DFT results

Ti3W5 in No. 65 | PBEsol (remark: without LO-TO splitting) | highest-frequency Γ mode without LO–TO splitting 288 cm^-1
TiCo2Pt in No. 123 | EAM (force field) (remark: doubtful: it relaxed to a cell whose proportions differ from the given one's by over 8%; without LO-TO splitting) | highest-frequency Γ mode without LO–TO splitting 306 cm^-1
Ba2MgS2Br2 in No. 139 | PET-OMat-S (machine-learned potential) (remark: without LO-TO splitting) | highest-frequency Γ mode without LO–TO splitting 346 cm^-1
TaCu2In in No. 225, (110) biaxial strain, ε = +1% | r²SCAN (remark: without LO-TO splitting) | highest-frequency Γ mode without LO–TO splitting 185 cm^-1
LaRu2 in No. 227, at the lattice parameters of LaCo2 | PBEsol (remark: without LO-TO splitting) | highest-frequency Γ mode without LO–TO splitting 375 cm^-1
white tin (tin), (110) biaxial strain, ε = +2% | PET-OMAD-S (machine-learned potential) (remark: without LO-TO splitting) | highest-frequency Γ mode without LO–TO splitting 127 cm^-1; vs lab value: unstrained Sn (beta-Sn, body-centred tetragonal, I41/amd): highest zone-centre phonon 125.1 cm⁻¹ (300 K, Raman scattering)
FeB (iron monoboride) in No. 63, [100]–[001] shear strain: +4.5% | HSE06 (remark: doubtful: the cells may be in different spin or electronic states, so their differences needn't come from the stated change; without LO-TO splitting) | highest-frequency Γ mode without LO–TO splitting 902 cm^-1
AgLiHgSiS4 in No. 82 | r²SCAN (remark: without LO-TO splitting) | highest-frequency Γ mode without LO–TO splitting 516 cm^-1